First-principles data

## Na2LiAsSe4 (I-4)
DFT (LDA) results
volume: 24.3 Å³ per atom

## CdSnGePAs (P1)
r2SCAN+SOC results
volume: 24.1 Å³ per atom

## W-Ag compound W2Ag (Fmmm)
DFT-PBEsol results
volume: 16.0 Å³ per atom

## V3ReW2P6 (P-31m)
r2SCAN+SOC results
volume: 13.7 Å³ per atom

## Ge3Sb2S6 (R3m)
r2SCAN+rVV10 results
volume: 22.3 Å³ per atom

## hafnium platinum nickel germanide (Hf2PtNiGe2) (R3m)
CAM-B3LYP results
volume: 18.0 Å³ per atom

## CoPt2Al4 (R-3m)
DFT-HSE06 results
volume: 14.5 Å³ per atom

## Au-Cu compound Au3Cu5 (Cmmm), -1.2% biaxial strain in the (001) plane
DFT-r2SCAN results
volume: 13.7 Å³ per atom

## CsAgAsCl6 (C2), +1% uniaxial strain along [001]
DFT-HSE06 results
volume: 34.9 Å³ per atom

## aluminum niobium oxide (AlNbO4) (I-4m2)
DFT-PBEsol results
volume: 11.4 Å³ per atom

## Li2RbPS4 (I-42m)
SOGGA results
volume: 21.6 Å³ per atom

## C5N4 (R3c), at 2 GPa
MACE-MPA-0+D3(BJ) (machine-learned potential) results
volume: 12.8 Å³ per atom

## Cs2VI3F (Immm)
PET-OMat-S (machine-learned potential) results
volume: 38.7 Å³ per atom

## AgCuZnSiSe4 (I-4)
DFT-PBEsol results
volume: 22.1 Å³ per atom

## KYSTe (R3m)
DFT-PBEsol results
volume: 29.3 Å³ per atom

## Na2HgSnS3Te (Cm)
DFT-r2SCAN results
volume: 27.9 Å³ per atom

## MgIn2Ru3Ir3Sn3 (Imm2)
DFT-r2SCAN results
volume: 16.2 Å³ per atom

## indium scandium aluminum nitride (InScAl3N5) (R3m), -2.4% uniaxial strain along [0001]
DFT-HSE06 results
volume: 12.0 Å³ per atom

## silver sodium tantalum oxide (Ag2NaTa3O9) (P-3m1)
r2SCAN-L results
volume: 12.5 Å³ per atom

## Mg2PdNi (P4/mmm)
PET-OMat-S (machine-learned potential) results
volume: 15.1 Å³ per atom

## MgHgZn3S3Te2 (Cm)
r2SCANh results
volume: 24.7 Å³ per atom

## ordered Mg0.5Zn0.5Te (P-4m2), -2.25% biaxial strain in the (001) plane
DFT (LDA) results
volume: 29.5 Å³ per atom

## Al6PSb5 (Pmm2)
DFT-PBEsol results
volume: 27.5 Å³ per atom

## La-Zn-Al-Ga compound La2Zn2AlGa (Cm)
DFT-HSE06 results
volume: 23.0 Å³ per atom

## Ca-Ni-Sn compound CaNiSn (P4/nmm)
DFT-r2SCAN results
volume: 22.4 Å³ per atom

## ZnRh2O4 spinel
r2SCAN+D3(BJ)-ATM results
volume: 11.0 Å³ per atom
lab value: volume = 11.12 Å³/atom (diffraction)

## SiO2 (Cc), -0.8% biaxial strain in the (010) plane
MACE-MPA-0 (machine-learned potential) results
volume: 15.6 Å³ per atom
lab value: unstrained SiO2 (Cc): volume = 14.65 Å³/atom (diffraction)

## Co-Ga-Al compound Co3Ga2Al (P4/mmm)
DFT-PBEsol results
volume: 11.4 Å³ per atom

## cobalt nitride (Co4N) (Pm-3m), -3% biaxial strain in the (111) plane
SevenNet-0 (machine-learned potential) results
volume: 10.1 Å³ per atom

## Pb4SSe2Te (P4/mmm)
DFT (LDA) results
volume: 27.7 Å³ per atom

## tantalum hafnium molybdenum phosphide (TaHfMo2P4) (Amm2)
r2SCAN+SOC results
volume: 15.6 Å³ per atom

## SrCd2PbTeSe3 (Pm)
DFT (LDA) results
volume: 29.9 Å³ per atom